{"formula": "C4 Cs4 Pd1 Pt1", "sg": "P-3m1, trigonal", "case": "Co-on-Pd substitution, 1 out of 4", "xc": "GGA-PBE", "largest spin moment on one atom [μB]": 1.112}
{"formula": "Al1 Bi2 Fe1 O6", "sg": "R3, rhombohedral", "xc": "revTPSS", "largest spin moment on one atom [μB]": 3.987}
{"formula": "Hf1 O4 V1", "sg": "P21/c, monoclinic", "case": "(001) surface, thickness t = 15.3 Å", "xc": "r²SCAN", "largest spin moment on one atom [μB]": 1.133}
{"formula": "F2 H1 Li1", "sg": "R-3m, rhombohedral", "case": "O-on-F substitution, 1 out of 16", "xc": "GGA-PBE", "remark": "doubtful", "largest spin moment on one atom [μB]": 0.345}
{"formula": "Cl1 N1 Sr2", "sg": "R-3m, rhombohedral", "case": "C-on-N substitution, +1% biaxial strain in the (0001) plane, 1/7 doping", "xc": "GGA-PBEsol", "remark": "doubtful", "largest spin moment on one atom [μB]": 0.569}
{"formula": "rutile MoO2", "case": "(001) surface, thickness t = 7.9 Å", "xc": "GGA-PBEsol", "remark": "doubtful", "largest spin moment on one atom [μB]": 0.000}
{"formula": "ordered In0.75Al0.25P0.25As0.75", "sg": "P3m1, trigonal", "case": "neutral In-site vacancy (site 1 of 3), 32 atoms/cell", "xc": "LAK", "largest spin moment on one atom [μB]": 0.353}
{"formula": "α-MnSO4", "xc": "LDA+U", "largest spin moment on one atom [μB]": 4.539, "observed": "ordered moment 4.8 μB (orthorhombic, for Mn, 4.2 K)"}
{"formula": "Al1 Ga5 P6", "sg": "P3m1, trigonal", "case": "neutral Ga-site vacancy (site 1 of 5), 48 atoms/cell", "xc": "DFT-LDA", "largest spin moment on one atom [μB]": 0.382}
{"formula": "AgP2VSe6", "sg": "C2", "case": "sheet, 1 layer", "xc": "r2SCAN+D3(BJ)", "largest spin moment on one atom [μB]": 1.955}
{"formula": "rock-salt NiO", "xc": "r²SCAN", "remark": "not the ground state", "largest spin moment on one atom [μB]": 1.700, "observed": "ordered moment 2 μB (for Ni, bulk)"}
{"formula": "Cr1 Cu1 S2", "sg": "R3m, rhombohedral", "xc": "GGA-PBE", "largest spin moment on one atom [μB]": 2.660, "observed": "ordered moment 2.37 μB (for Cr, by neutron diffraction)"}